Calculated properties

crystal & symmetry & system & lab value & theory & volume [Å³/atom] \\
\hline
BaCaGeBi & Pmmm & - & - & PET-OMAD-S (machine-learned potential) & 30.3 \\
8H-zinc sulphide & - & biaxially strained by -0.8% in the (11$\bar{2}$0) plane & unstrained ZnS (8-layer polytype, P63mc): volume = 19.71 Å³/atom (diffraction) & vdW-DF-C09 & 19.6 \\
In2Al2NAs3 & Amm2 & - & - & LDA & 21.1 \\
SrClBr & P4/nmm & - & - & HSE06 & 31.4 \\
YScO3 & Imma & - & - & SevenNet-0 (machine-learned potential) & 12.9 \\
MoCuAl$_{4}$ & I4/mmm & - & - & PBEsol & 17.3 \\
HfTe & P$\bar{6}$m2 & P = 8 GPa & - & HSE06 & 21.7 \\
WPd4 & I4/m & - & - & HSE06 & 14.7 \\
chalcopyrite copper gallium disulfide & - & biaxially strained by -0.75% in the (001) plane & unstrained CuGaS2 (I-42d): volume = 18.72 Å³/atom (diffraction) & PBEsol & 18.2 \\
In$_{6}$PAs$_{4}$Sb & P3m1 & - & - & WC & 28.6 \\
germanium phosphide (GeP) & P$\bar{6}$m2 & - & GeP (C2/m): volume = 20.75 Å³/atom (90 K, diffraction) & PBEsol+D3(BJ) & 16.4 \\
WMoSi$_{2}$C$_{4}$ & P3m1 & - & - & HSE06 & 11.4 \\